r2SCAN+U gives LiV3O6 (P1, triclinic) a max. atomic moment of 1.44 μ_B, a net magnetization of 0.48 T and a magnetic energy difference ΔE = E_other − E_FM (lowest-energy other order) of 10 meV per magnetic atom.
In the lab, FePO4 (P3121) shows a bulk modulus of 24.2 GPa (high-pressure neutron powder diffraction). r2SCAN+U predicts that monoclinic ferric phosphate has a bulk modulus K of 67 GPa.
PBE predicts that rock-salt lanthanum monoxide (Fm-3m, cubic) has a D_calc of 7.48 g/cm³, an E_compound − E_competing phases of 29 meV atom⁻¹, a cohesive energy (E_coh) of 6.50 eV atom⁻¹ and a DOS at E_F of 0.55 per eV per atom.
As measured, FeF2 (amorphous) has a saturation moment per atom of 1.3 μB (film, approximate; saturated at high field, below 21 K, magnetization). r2SCAN+U predicts that ferrous fluoride (I4_1/amd, tetragonal) has a magnetic moment per atom of 0.00 μB per atom.
r2SCAN predicts that Ho3HfN4 (Pm-3m, cubic) (remark: 4f moments left out) has a magnetic moment per atom of 0.00 μB per atom.
HSE06 gives Rb2Ge2O3 (R-3m, rhombohedral) a calculated bandgap energy of 2.03 eV.
r2SCAN predicts that gallium vanadate (I-4, tetragonal) has a D_calc of 2.64 g/cm³, an E_compound − E_competing phases of 40 meV atom⁻¹ and a cohesive energy (E_coh) of 5.41 eV atom⁻¹.
r2SCAN+rVV10 predicts that Sr3CeS7 (Imm2, orthorhombic) has a D_calc of 3.79 g/cm³, an E_compound − E_competing phases of 4 meV atom⁻¹ and a cohesive energy (E_coh) of 4.81 eV atom⁻¹.
r2SCAN gives SrAuGe (P-6m2, hexagonal) (spin-restricted) a bulk modulus K of 58 GPa.
r2SCAN gives Co4Be3As (Cmmm) a magnetic moment per atom of 0.00 μB per atom.
HSE06 predicts that alpha-aluminium oxyhydroxide has a calculated bandgap energy of 7.74 eV.
r2SCAN predicts that Ni3V2S6 (R-3, rhombohedral) has a max. atomic moment of 1.39 μ_B, a net magnetization of 0.14 T and an absolute spin polarisation at the Fermi level of 16 %.
r2SCAN+rVV10 predicts that LiIrS2 (P-3m1, trigonal) has a formation enthalpy of -0.88 eV atom⁻¹.
r2SCAN predicts that CoMnS2 (Pmc2_1, orthorhombic) has a D_calc of 3.76 g/cm³, an E_compound − E_competing phases of 24 meV atom⁻¹ and a cohesive energy (E_coh) of 4.26 eV atom⁻¹.
r2SCAN+U predicts that KMnCl4 (R-3, rhombohedral) has a V/N of 27.3 A^3/atom.
r2SCAN+U gives AgCdCrF5 (Pmmm, orthorhombic) a magnetic moment per atom of 0.00 μB per atom.
HSE06 gives Rb3Ac2Ta3O12 (R3, rhombohedral) a calculated bandgap energy of 4.92 eV.
r2SCAN predicts that MnGeTeO6 (P42nm) has a bulk modulus K of 202 GPa.
r2SCAN predicts that HfVAl (Cm, monoclinic) has a magnetic moment per atom of 0.14 μB per atom.
r2SCAN gives MnZrS2 (P6_3/mmc, hexagonal) a V/N of 17.4 A^3/atom.
r2SCAN predicts that YMg2Ir3 (P-3m1, trigonal) has a V/N of 16.6 A^3/atom.
HSE06 predicts that CdMoO3(SeO3) (P2_1, monoclinic) has a calculated bandgap energy of 4.71 eV.
r2SCAN gives TiMn2B4 (Immm, orthorhombic) a V/N of 8.5 A^3/atom.
r2SCAN+rVV10 gives Ba2PBr (P6_3/mmc, hexagonal) a V/N of 37.1 A^3/atom.
Measurements on SrCrO4 (monoclinic, P21/c) find a density of 3.895 g/cm³ (288 K). r2SCAN gives strontium chromate (P6_222, hexagonal) a D_calc of 3.07 g/cm³, an E_compound − E_competing phases of 31 meV atom⁻¹ and a cohesive energy (E_coh) of 5.30 eV atom⁻¹.
r2SCAN+rVV10 predicts that MnNi6BeTe (Amm2) (remark: the magnetic order is undecided) has a magnetic moment per atom of 0.70 μB per atom.
PBE gives MnCo2Ge2 (I4/mmm, tetragonal) a calculated bandgap energy of 0.00 eV.
PBE gives Li2Rh3B2 (Pbam, orthorhombic) a shear modulus μ of 80 GPa and a Young's modulus of 206 GPa.
r2SCAN predicts that MgMn2Ni4Al (P4/mmm) has a calculated bandgap energy of 0.00 eV.
r2SCAN+rVV10 gives Cr2GeS4 (P2/m, monoclinic) a formation enthalpy of -0.77 eV atom⁻¹.
r2SCAN+rVV10 gives TlNdSe2 (R-3m) a V/N of 30.5 A^3/atom.
r2SCAN+D4 predicts that UOI (P4/nmm, tetragonal) has a max. atomic moment of 2.30 μ_B, a net magnetization of 0.00 T and a magnetic energy difference ΔE = E_other − E_FM (lowest-energy other order) of -9 meV per magnetic atom.